{"formula": "RuYKH6", "sg": "No. 216", "xc": "optB88-vdW", "calculated widest DOS gap near the Fermi level E_F [eV]": 2.315, "calculated energy gap between occupied and unoccupied states [eV]": 2.315}
{"formula": "ordered Hg0.2Zn0.8S0.6Te0.4", "sg": "No. 8", "case": "neutral S monovacancy (VS) (site 2 of 3), 30-site supercell", "xc": "r2SCAN0", "calculated widest DOS gap near the Fermi level E_F [eV]": 2.496, "calculated energy gap between occupied and unoccupied states [eV]": 2.496}
{"formula": "AgCsTeS3", "sg": "No. 14", "expt.": "AgCsTeS3 (β-KAgTeS3 type): band gap 2.4 eV", "xc": "HSE06", "calculated widest DOS gap near the Fermi level E_F [eV]": 2.880, "calculated energy gap between occupied and unoccupied states [eV]": 2.880}
{"formula": "HoOH", "sg": "No. 216", "xc": "LDA", "calculated widest DOS gap near the Fermi level E_F [eV]": 1.692, "calculated energy gap between occupied and unoccupied states [eV]": 1.692}
{"formula": "zirconium tungstate (ZrW2O8)", "case": "S at the O position (SO) (1-fold site) in a sheet, on 1 of 24 sublattice sites", "xc": "HSE06", "calculated widest DOS gap near the Fermi level E_F [eV]": 3.755, "calculated energy gap between occupied and unoccupied states [eV]": 3.755}
{"formula": "Ga2AgLiS4", "sg": "No. 121", "case": "Sn at the Ga position (SnGa), on 1 of 8 sublattice sites", "xc": "HSE06", "calculated widest DOS gap near the Fermi level E_F [eV]": 1.206, "calculated energy gap between occupied and unoccupied states [eV]": 0.000}
{"formula": "ordered Sr0.5Ca0.5Ga2O4", "sg": "No. 44", "case": "neutral interstitial F (F_{i}), 28-site supercell", "xc": "HSE06", "calculated widest DOS gap near the Fermi level E_F [eV]": 2.336, "calculated energy gap between occupied and unoccupied states [eV]": 2.316, "total spin magnetic moment of the cell [μB]": 1, "maximum atom-resolved spin moment [μB]": 0.826}
{"formula": "LaLi3At6", "sg": "No. 5", "xc": "HSE06", "calculated widest DOS gap near the Fermi level E_F [eV]": 3.691, "calculated energy gap between occupied and unoccupied states [eV]": 3.691}
{"formula": "epsilon-gallium selenide", "case": "Sn at the Se position (SnSe) (site 1 of 2), on 1 of 16 sublattice sites", "expt.": "undoped GaSe (P-6m2): band gap 2.0 eV (300 K)", "xc": "HSE06+D3(BJ)", "remark": "doubtful", "calculated widest DOS gap near the Fermi level E_F [eV]": 0.716}
{"formula": "SrBaPBr", "sg": "No. 160", "case": "neutral P monovacancy (VP), 28-site supercell", "xc": "HSE06", "calculated widest DOS gap near the Fermi level E_F [eV]": 0.873, "total spin magnetic moment of the cell [μB]": 1, "maximum atom-resolved spin moment [μB]": 0.017}
{"formula": "ordered Mg0.5Cd0.5Se", "sg": "No. 26", "case": "neutral Se monovacancy (VSe) (site 1 of 2), 32-site supercell", "xc": "HSE06", "calculated widest DOS gap near the Fermi level E_F [eV]": 2.568, "calculated energy gap between occupied and unoccupied states [eV]": 2.568}
{"formula": "In3Ga2AlN6", "sg": "R3", "case": "Si substituting for Ga (site 1 of 2), 1 in 4", "xc": "PBEsol+D3(BJ)", "calculated widest DOS gap near the Fermi level E_F [eV]": 0.383, "calculated energy gap between occupied and unoccupied states [eV]": 0.000}
{"formula": "lanthanum yttrium oxide (LaYO3)", "sg": "No. 187", "case": "As at the O position (AsO), on 1 of 18 sublattice sites", "xc": "HSE06", "calculated widest DOS gap near the Fermi level E_F [eV]": 1.586, "calculated energy gap between occupied and unoccupied states [eV]": 1.586, "total spin magnetic moment of the cell [μB]": 1, "maximum atom-resolved spin moment [μB]": 0.522}
{"formula": "Sn12Rh12SbS11", "sg": "No. 1", "xc": "HSE06", "calculated widest DOS gap near the Fermi level E_F [eV]": 0.241, "calculated energy gap between occupied and unoccupied states [eV]": 0.000}
{"formula": "chalcopyrite AgAlS2", "sg": "I-42d", "case": "Bi substituting for Ag, 1 in 8", "expt.": "AgAlS2 (I-42d): band gap 3.19 eV (the energy of the direct band-edge exciton, at 300 K, by thermoreflectance spectroscopy, on a single crystal)", "xc": "PBEsol", "calculated widest DOS gap near the Fermi level E_F [eV]": 1.015, "calculated energy gap between occupied and unoccupied states [eV]": 0.326}
{"formula": "Ba2HFBr2", "sg": "No. 115", "xc": "HSE06", "calculated widest DOS gap near the Fermi level E_F [eV]": 4.920, "calculated energy gap between occupied and unoccupied states [eV]": 4.920}